First-principles data

1. hexagonal La2O3 [P-3m1], -0.8% biaxial strain in the (0001) plane: r2SCAN (remark: doubtful) harmonic average of the effective mass of holes over crystal directions 1.636 m₀
2. anatase (O₂Ti): LDA atomic volume 11 Å^3/atom; vs experimental value: volume 11.37 Å³/atom (298 K, diffraction)
3. tetragonal InLu₂N₄Sc [I-4m2, No. 119]: MACE-MPA-0 (machine-learned potential) atomic volume 13 Å^3/atom
4. cubic N₈Si₅Ti [F-43m, No. 216]: GFN1-xTB (tight binding) modulus of rigidity (Hill average) 135.7 GPa, isotropic Young's modulus in the Voigt–Reuss–Hill (VRH) scheme 336.4 GPa, C11 378.8 GPa, C12 134.0 GPa, C44 145.3 GPa